Y$_{2}$O$_{2}$(O$_{2}$) in C2/m by DFT-HSE06 -> theoretical min. direct gap 5.91 eV, theoretical band gap with SOC 5.74 eV
AuS in C2/m by DFT-HSE06 -> theoretical min. direct gap 1.91 eV
Mg$_{5}$HfO$_{4}$(BO$_{3}$)$_{2}$ in P2/m by DFT-HSE06 -> theoretical min. direct gap 4.00 eV
ordered Cd$_{0.75}$Zn$_{0.25}$Te in P$\bar{4}$3m by DFT-HSE06 -> theoretical min. direct gap 1.71 eV
TiO$_{2}$ in Pbcn by DFT-HSE06 -> theoretical min. direct gap 3.55 eV, calculated density 4.30 g cm⁻³, energy above the lowest-energy combination of other phases 33 meV/atom; vs experimental value: TiO2 (anatase, I41/amd): smallest direct gap 3.98 eV (experiment quoted from earlier work); TiO2 (phase not stated): density 4.26 g/cm³ (theoretical density)
KCN3 in P1 by DFT-HSE06 -> theoretical min. direct gap 5.41 eV, calculated density 1.84 g cm⁻³, energy above the lowest-energy combination of other phases 84 meV/atom
AgCuAl2Se4 in I-42m by DFT-HSE06 -> theoretical min. direct gap 1.76 eV, calculated density 4.83 g cm⁻³, energy above the lowest-energy combination of other phases 34 meV/atom
Na$_{4}$Al$_{4}$Ge$_{12}$Si$_{7}$ in I$\bar{4}$3m by DFT-HSE06 -> theoretical min. direct gap 0.98 eV
HfNS in P$\bar{3}$m1 by DFT-HSE06 -> theoretical min. direct gap 1.92 eV
Be$_{2}$NbN$_{3}$ in Cc by DFT-r2SCAN -> theoretical min. direct gap 2.26 eV
Sr$_{3}$SnS$_{4}$ in Pm$\bar{3}$m by DFT-HSE06 -> theoretical min. direct gap 0.91 eV
Cs$_{2}$SnSb$_{2}$ in Ibam by DFT-HSE06 -> theoretical min. direct gap 1.42 eV
TlCu$_{3}$Sc$_{2}$S$_{5}$ in Cmcm by DFT-HSE06 -> theoretical min. direct gap 2.07 eV
NbOF3 in Cc by DFT-r2SCAN -> theoretical min. direct gap 4.88 eV
MgPbCs2Te4 in Fddd, No. 70 by DFT-HSE06 -> theoretical min. direct gap 1.17 eV, theoretical band gap with SOC 1.10 eV
Rb$_{3}$Y$_{2}$ScSe$_{3}$S$_{3}$ in Cm by DFT-HSE06 -> theoretical min. direct gap 3.33 eV